Crystal, Theory, Average volume per atom [A^3/atom], expt.
M'-LuTaO₄, r²SCAN, 12.0, volume 11.92 Å³/atom (diffraction)